Computed values

Ta2N [P-31m], S substituting for N (site 2 of 2), 1 in 9 / r2SCAN / a-axis lattice constant: 5.350 angstrom / c lattice constant: 4.973 angstrom / average nearest-neighbor distance at the 6-coordinate dopant site: 2.339 angstrom / lattice volume change on a per-atom basis: 3.118 %
iron monoboride [Cmcm, no. 63], Sc replacing Fe, site fraction 1/12 / r2SCAN / a-axis lattice constant: 2.959 angstrom / length of lattice vector b: 7.759 angstrom / c lattice constant: 2.941 angstrom / average nearest-neighbor distance at the 7-coordinate dopant site: 2.294 angstrom / lattice volume change on a per-atom basis: 4.794 %
Y2ScAlO6 [R-3], Pb substituting for Sc, 1 in 4 / r2SCAN / a-axis lattice constant: 5.555 angstrom / c lattice constant: 13.16 angstrom / average nearest-neighbor distance at the 6-coordinate dopant site: 2.271 angstrom / lattice volume change on a per-atom basis: 3.321 %
red lead [Pbam, no. 55], Sr replacing Pb (site 1 of 2), site fraction 1/12 / PBEsol / a-axis lattice constant: 6.459 angstrom / length of lattice vector b: 10.26 angstrom / c lattice constant: 3.510 angstrom / average nearest-neighbor distance at the 6-coordinate dopant site: 2.458 angstrom / lattice volume change on a per-atom basis: -0.049 %
Au1 Pd2 Sn1 [P4/mmm, no. 123] / r2SCAN / a-axis lattice constant: 4.188 angstrom / c lattice constant: 3.838 angstrom
rhombohedral Bi2Se3 [R-3m], K substituting for Bi, 1 in 14 / r2SCAN+D3(BJ) / a-axis lattice constant: 4.155 angstrom / c lattice constant: 29.10 angstrom / average nearest-neighbor distance at the 6-coordinate dopant site: 3.181 angstrom / lattice volume change on a per-atom basis: -0.458 %
C1 N3 Nb8 [P-3m1, no. 164] / r2SCAN / a-axis lattice constant: 3.129 angstrom / c lattice constant: 19.52 angstrom
Ag1 Ba4 Mg3 [P4/mmm, no. 123], Pb replacing Mg (14-fold site), site fraction 1/12 / r2SCAN / a-axis lattice constant: 4.236 angstrom / c lattice constant: 17.65 angstrom / average nearest-neighbor distance at the 14-coordinate dopant site: 3.965 angstrom / lattice volume change on a per-atom basis: -0.599 %
B2 Cu1 O5 Ra1 [C2, no. 5] / r2SCAN / a-axis lattice constant: 6.536 angstrom / length of lattice vector b: 9.220 angstrom / c lattice constant: 4.187 angstrom / cell angle beta (conventional cell): 96.14 deg
LaPd2Al2 [P4/nmm] / r2SCAN / a-axis lattice constant: 4.433 angstrom / c lattice constant: 10.05 angstrom; vs observed: a = 4.439, c = 9.915 Å (tetragonal CaBe2Ge2 type, powder X-ray diffraction)
D019 Ti3In [P6_3/mmc, no. 194], Mn replacing In, site fraction 1/6 / r2SCAN (remark: doubtful: the cells may be in different spin or electronic states, so their differences needn't come from the stated change) / a-axis lattice constant: 5.866 angstrom / c lattice constant: 4.806 angstrom / average nearest-neighbor distance at the 12-coordinate dopant site: 2.887 angstrom / lattice volume change on a per-atom basis: -0.427 %
Ni4B4ClF19 [C2] / r2SCAN (remark: not the ground state) / a-axis lattice constant: 12.66 angstrom / length of lattice vector b: 7.237 angstrom / c lattice constant: 7.426 angstrom
aluminum chloride [R-3, no. 148] / r2SCAN+D3(BJ) / a-axis lattice constant: 5.923 angstrom / c lattice constant: 17.49 angstrom
zinc sulfide [P3m1, no. 156], Be replacing Zn (site 5 of 8), site fraction 1/24 / HSE06 / a-axis lattice constant: 3.818 angstrom / c lattice constant: 24.98 angstrom / average nearest-neighbor distance at the 4-coordinate dopant site: 2.160 angstrom / lattice volume change on a per-atom basis: -1.313 %
Ag3 Cu1 [P4/nmm, no. 129], Zn replacing Ag (site 3 of 3), site fraction 1/24 / r2SCAN / a-axis lattice constant: 2.880 angstrom / c lattice constant: 15.18 angstrom / average nearest-neighbor distance at the 13-coordinate dopant site: 2.810 angstrom / lattice volume change on a per-atom basis: -0.658 %
HfTiSi2O8 [Immm] / HSE06 / a-axis lattice constant: 5.735 angstrom / length of lattice vector b: 6.248 angstrom / c lattice constant: 6.416 angstrom / ρ_calc: 5.930 g cm⁻³ / mean distance to the closest neighbouring atom: 1.831 angstrom / minimum nearest-neighbour distance: 1.781 angstrom
SC16 gallium arsenide, C replacing As, x_C = 12.5% / r2SCAN / a-axis lattice constant: 6.796 angstrom / average nearest-neighbor distance at the 4-coordinate dopant site: 2.040 angstrom / lattice volume change on a per-atom basis: -7.079 %
Rh1 Y6 Zn1 [C2/m, no. 12], Ga replacing Zn, site fraction 1/4 / r2SCAN / a-axis lattice constant: 6.967 angstrom / length of lattice vector b: 6.965 angstrom / c lattice constant: 9.758 angstrom / average nearest-neighbor distance at the 8-coordinate dopant site: 3.011 angstrom / lattice volume change on a per-atom basis: 0.225 %
NiAs-type PtSn [P6_3/mmc, no. 194], Na replacing Sn, site fraction 1/16 / r2SCAN / a-axis lattice constant: 4.136 angstrom / c lattice constant: 5.489 angstrom / average nearest-neighbor distance at the 6-coordinate dopant site: 2.876 angstrom / lattice volume change on a per-atom basis: 0.174 %
Ni2 Pd1 Pt1 Si2 [P4mm, no. 99], Al replacing Ni, site fraction 1/8 / r2SCAN / a-axis lattice constant: 3.564 angstrom / c lattice constant: 6.083 angstrom / average nearest-neighbor distance at the 12-coordinate dopant site: 2.593 angstrom / lattice volume change on a per-atom basis: 2.252 %
CsRbLa2O4 [P-6m2] / HSE06 / a-axis lattice constant: 3.743 angstrom / c lattice constant: 13.45 angstrom / ρ_calc: 5.699 g cm⁻³ / mean distance to the closest neighbouring atom: 2.615 angstrom / minimum nearest-neighbour distance: 2.462 angstrom
Ga2 N4 Sn1 Zn1 [Pmm2, no. 25] / r2SCAN / a-axis lattice constant: 3.281 angstrom / length of lattice vector b: 6.549 angstrom / c lattice constant: 4.634 angstrom
Co1 Ge1 Mn1 [P6_3/mmc, no. 194] / PBEsol / a-axis lattice constant: 4.022 angstrom / c lattice constant: 5.020 angstrom; vs observed: a = 4.087, c = 5.316 Å (hexagonal Ni2In-type, X-ray diffraction)
Fe1 Ir3 [P4/mmm, no. 123], Be replacing Fe, site fraction 1/8 / PBEsol / a-axis lattice constant: 3.763 angstrom / c lattice constant: 3.759 angstrom / average nearest-neighbor distance at the 12-coordinate dopant site: 2.659 angstrom / lattice volume change on a per-atom basis: -0.412 %
Cd1 Pb3 Se1 Te3 [Amm2, no. 38], Ga replacing Pb (next to 2 Se and 4 Te), site fraction 1/12 / r2SCAN / a-axis lattice constant: 4.409 angstrom / length of lattice vector b: 8.861 angstrom / c lattice constant: 12.98 angstrom / average nearest-neighbor distance at the 6-coordinate dopant site: 3.025 angstrom / lattice volume change on a per-atom basis: -1.745 %
Cd2 O1 Se1 [I-42d, no. 122], Ag replacing Cd, site fraction 1/16 / r2SCAN / a-axis lattice constant: 5.612 angstrom / c lattice constant: 10.92 angstrom / average nearest-neighbor distance at the 2-coordinate dopant site: 2.312 angstrom / lattice volume change on a per-atom basis: -0.269 %
CoCuAl4 [P3m1] / r2SCAN / a-axis lattice constant: 2.758 angstrom / c lattice constant: 12.55 angstrom
Mo1 P1 Rh1 [Pnma, no. 62] / r2SCAN / a-axis lattice constant: 5.948 angstrom / length of lattice vector b: 3.918 angstrom / c lattice constant: 6.978 angstrom
Cu2 Ge1 Se1 Te2 [Imm2, no. 44] / r2SCAN / a-axis lattice constant: 4.237 angstrom / length of lattice vector b: 12.42 angstrom / c lattice constant: 5.706 angstrom / ρ_calc: 5.906 g cm⁻³ / mean distance to the closest neighbouring atom: 2.473 angstrom / minimum nearest-neighbour distance: 2.403 angstrom
Be1 S2 Se2 Zn3 [Cmm2, no. 35] / r2SCAN / a-axis lattice constant: 7.615 angstrom / length of lattice vector b: 7.660 angstrom / c lattice constant: 5.397 angstrom
Al1 In6 P1 Sb6 [P1, no. 1], Cd replacing In (site 3 of 3), site fraction 1/12 / PBEsol / a-axis lattice constant: 6.345 angstrom / length of lattice vector b: 7.784 angstrom / c lattice constant: 10.04 angstrom / average nearest-neighbor distance at the 4-coordinate dopant site: 2.770 angstrom / lattice volume change on a per-atom basis: -0.807 %
NdCoSb2 [P4/nmm] / PBEsol / a-axis lattice constant: 4.284 angstrom / c lattice constant: 9.741 angstrom / ρ_calc: 8.300 g cm⁻³ / mean distance to the closest neighbouring atom: 2.814 angstrom / minimum nearest-neighbour distance: 2.517 angstrom